compound, space group, case, functional, calculated energy band gap [eV], experimental value
RbKAuP, P2_1/m, -, r²SCAN, 1.12, -
ordered Sn0.25Si0.75, R3m, "ε_biax = +1.6% in the (0001) plane, all other strains zero", MN15-L, 0.58, -
Mg2SnGeAs3P, P1, -, GGA-PBEsol, 0.80, -
Cu3Al5, Cmm2, -, revTPSS, 0.00, -
La2AgAuIn2Ga4, C2, +1.6% (001) biaxial strain, HSEsol+SOC, 0.00, -
ordered Cd0.4Zn0.6O, R3m, -, OFR2, 0.00, "Cd0.4Zn0.6O (alloy, wurtzite, P63mc): optical gap 2.95 eV (direct, electrodeposited polycrystalline film, optical transmission)"
PbHfO3 (lead hafnate), R3m, -2.25% (0001) biaxial strain, N12-SX, 4.30, "unstrained PbHfO3 (perovskite, Pbam): band gap 3.4 eV (optical measurement)"
Pb3HgSe2Te2, R3m, -, RS-DDH, 0.88, -